Simulation summary

Ca<sub>2</sub>AgNi<sub>2</sub>V<sub>2</sub>O<sub>8</sub>(AsO<sub>4</sub>) (space group No. 14) was studied in r2SCAN+U, where its mean atomic volume equals 12.4 Å3/atom.
polonium dioxide (PoO<sub>2</sub>) (space group No. 225) (non-spin-polarized) was studied in DFT-HSE06, where its mean atomic volume equals 13.3 Å3/atom. Experiment gives PoO2 (Fm-3m) a volume of 15.33 Å³/atom (diffraction).